When VSSe (space group Cm, #8) (ferromagnetic order) is calculated with r2SCAN+D3(BJ), the maximum atom-resolved spin moment is 1.106 Bohr magnetons.

When beta-O is calculated with r2SCAN+D3(BJ), the maximum atom-resolved spin moment is 0.832 Bohr magnetons.

When CuAs₂O₆ (space group P1̄, #2) is calculated with rev-vdW-DF2, the maximum atom-resolved spin moment is 0.567 Bohr magnetons.

When AcCuTeO₆ (space group P312, #149) is calculated with PBEsol+SOC, the maximum atom-resolved spin moment is 0.882 Bohr magnetons and the maximum absolute m_orb over all atomic sites is 0.081 Bohr magnetons.

When CsKRhF₆ (space group P3m1, #156) (+3% shear, axes [0001] and [11̄00]) is calculated with r2SCAN, the maximum atom-resolved spin moment is 0.749 Bohr magnetons, the E_strain is 0.542 meV atom⁻¹ and the τ is 0.362 GPa.

When Mn2O3 (space group R-3) is calculated with PBEsol, the maximum atom-resolved spin moment is 4.612 Bohr magnetons. As measured, Mn2O3 (Pbca) has an ordered moment of 4.2 μB (for Mn, 2 K, neutron powder diffraction).

When LiFeSe₂ (space group R3̄m, #166) is calculated with HSE06, the maximum atom-resolved spin moment is 3.913 Bohr magnetons.

When Ag2CoI4 (space group P-42m) (spins up-up-down) is calculated with TM, the maximum atom-resolved spin moment is 2.390 Bohr magnetons and the energy referenced to the solution from a parallel initial spin alignment is -3.733 meV per Co atom.